formula	symmetry	system	measured	functional	remark	cell volume per atom [A^3/atom]
Zr2RhCo intermetallic	R-3m	-	-	HSE06	-	17
lithium germanide LiGe2	R-3m	-	-	PBEsol	-	19
moganite (SiO2)	-	+3% uniaxial strain along [100]	unstrained SiO2 (C2/c): volume 12.67 Å³/atom (298 K, diffraction)	PBEsol	-	13
BeZnSeTe	Pmm2	-3% biaxial strain in the (010) plane	-	r2SCAN+D3(BJ)	-	21
lanthanum vanadium nitride La3V2N6	I4/mmm	-	volume 14.01 Å³/atom (diffraction)	PET-OMat-S (machine-learned potential)	-	14
CuAuInAlTe4	I-4	+0.8% biaxial strain in the (110) plane	-	PET-OMAD-S (machine-learned potential)	-	30
HAlS2	Pmn21	-	-	r2SCAN+D3(BJ)	-	16
zinc scandium aluminum telluride ZnScAlTe4	I-4	-	-	r2SCAN	-	34
Pd3Pt9Al4	Amm2	-	-	PBEsol	-	14
hafnium zirconium nitride Hf2ZrN	Cmmm	-	-	HSE12s	-	18
delta′-Ti2N	I41/amd	-	volume 12.58 Å³/atom (diffraction)	WC	-	12
TiCo4Al5 intermetallic	P4/mmm	-	-	PBEsol	-	12
TiMoCN	R3m	-	-	r2SCAN	-	10
silver copper tin telluride Ag2CuSnTe4	Ama2	-	-	PBEsol	-	30
cobalt platinum germanide Co6PtGe4	P3m1	-	-	PET-OMat-S (machine-learned potential)	-	13
wurtzite MgS	P63mc	-	MgS (Fm-3m): volume 17.61 Å³/atom (diffraction)	PBEsol	-	23
Pd3Zn2In intermetallic	P4/mmm	-	-	PBEsol	-	15
HfVO4	I-4m2	-	-	SevenNet-0 (machine-learned potential)	-	13
4H-Ge	-	-	Ge (Fd-3m): volume 22.64 Å³/atom (298 K, diffraction)	GFN1-xTB (tight binding)	-	24
CdAsP	C2	at 0.5 GPa	-	PBEsol	-	20
V4GaC2As	P-6m2	-	-	r2SCAN-L	-	12
ordered Cd0.4Hg0.6S	R3m	+2.4% uniaxial strain along [1-100]	-	PBEsol	-	25
MnGe	P213	-	-	MACE-MPA-0 (machine-learned potential)	-	13
U2RhCd8 intermetallic	P4/mmm	-	-	MACE-MPA-0 (machine-learned potential)	-	24
Nb8Ti intermetallic	I4/mmm	-1.2% biaxial strain in the (100) plane	-	PET-OMat-S (machine-learned potential)	-	18
inverse spinel Mg2TiO4	Imma	-1.5% biaxial strain in the (010) plane	-	MACE-MPA-0 (machine-learned potential)	-	11
iron cobalt indium nitride FeCo2InN	P4/mmm	-	-	HSE06	doubtful	12
ruthenium copper oxide RuCu2O5	I4mm	-1.6% biaxial strain in the (001) plane	-	rev-vdW-DF2	-	17
TiNi2	Immm	-	-	SevenNet-l3i5 (machine-learned potential)	doubtful: it relaxed to a cell whose proportions differ from the given one's by over 8%	12
tetragonal TlInTe2	-	-	volume 32.28 Å³/atom (diffraction)	r2SCAN	-	34
Co5Fe intermetallic	Cmmm	-	-	r2SCAN	-	11
Ni3P	I-4	+2.4% uniaxial strain along [001]	unstrained Ni3P (I-4): volume 10.98 Å³/atom (diffraction)	r2SCAN	-	11